First-principles data

compound	symmetry	case	functional	remark	result	experimental value
BaSrTi2O6	Pm	-1.6% biaxial strain in the (100) plane	rigid-ion Morse (force field)	doubtful	volume per atom 12.3 Å³ per atom	-
V2Ti3S2Se8	P3m1	lattice fixed to that of Zr3V2S2Se8	PBE+D3(BJ)	-	DOS near EF (about ±0.4 eV) 0.513 states/eV per atom; electron spin polarization in an energy window around EF 47.75 %; largest atomic spin magnetic moment 1.216 μ_B	-
SnSi5C4Ge2	P3m1	+2.4% uniaxial strain along [1-100]	PBE	doubtful	E(ε) − E(0) 3.784 meV per atom	-
TaBiBa2O6	C2/m	-	r2SCAN+rVV10	-	calculated smallest valence-to-conduction band gap at the same k-point 2.902 eV	TaBiBa2O6 (R-3): band gap = 3.2 eV (film, 40 nm, optical absorption)
B3PAsSb	P3m1	-	PBEsol	-	elastic constant C13 42.92 GPa; elastic constant C33 327.4 GPa; elastic constant C44 103.0 GPa; Voigt-Reuss-Hill Poisson ratio ν_VRH 0.166; Vickers hardness (empirical model) 17.25 GPa; vL (polycrystal) 7.534 km/s	-
Y2Si2O7	P21/m	-	PBEsol	-	volume per atom 12.7 Å³ per atom	volume = 12.79 Å³/atom (diffraction)
Cd2ZnSSe2	I-4m2	-	r2SCAN	-	volume per atom 25.6 Å³ per atom	-
AlInZn2O5	P63/mmc	(0001) biaxial strain, ε = +1%	PBEsol	-	volume per atom 11.5 Å³ per atom	-